CdZnAsCl [P3m1] was studied in optB88-vdW, where its lowest zone-center optical phonon frequency (negative if imaginary) equals 56.05 cm⁻¹.
Within optB88-vdW, hcp Ta [P63/mmc] is found to have a mean atomic volume of 19 Å3/atom. In experiments on Ta (P-421m), the volume is 18.44 Å³/atom (295 K, diffraction).
Within LDA, BaSrZr2O6 [P4/mmm] is found to have a lattice constant a of 4.132 Å, a lattice constant c of 8.262 Å, a mass density of 5.927 g cm⁻³, an average nearest-neighbour interatomic distance of 2.227 Å, a distance from zirconium to the closest atom in its first coordination shell of 2.038 Å and a longest center-to-vertex distance in the Zr coordination polyhedron of 2.093 Å.
Within PBEsol, tetragonal Sc2GaAlN4 [I4/mmm] is found to have a mass density of 4.951 g cm⁻³, an average nearest-neighbour interatomic distance of 2.074 Å, a lattice constant a of 4.369 Å and a lattice constant c of 17.05 Å.